DFT results

When Hf2BSe (R3m) is calculated with HSE06, the heat of formation is -1.12 eV per atom.

When ordered PbS0.8Se0.2 (C2/m) is calculated with HSE06, the heat of formation is -0.57 eV per atom.

When Na2TiO3 (phase not stated) is measured, the formation enthalpy is -380 kcal/mol (298 K). When Na2TiO3 (Imm2) is calculated with PBEsol, the heat of formation is -2.47 eV per atom.

We ran MACE-MPA-0 (machine-learned potential) on ordered In0.5Al0.25Ga0.25O (C2) and found that its heat of formation is -1.75 eV per atom.

When lithium indium disulfide (P-4m2) is calculated with PBEsol, the heat of formation is -0.94 eV per atom.

Measurements on FeAs2 (Pnnm) find a formation enthalpy of -86 kJ/mol (powder, high-temperature calorimetry by Stolyarova). When iron diarsenide (Pnnm) is calculated with SevenNet-0 (machine-learned potential), the heat of formation is -0.30 eV per atom.

We ran PET-OMat-S (machine-learned potential) on NbMoCu2Al4 (P-4m2) and found that its heat of formation is -0.17 eV per atom.

We ran LDA on Li2PdIn (F-43m) and found that its heat of formation is -0.53 eV per atom.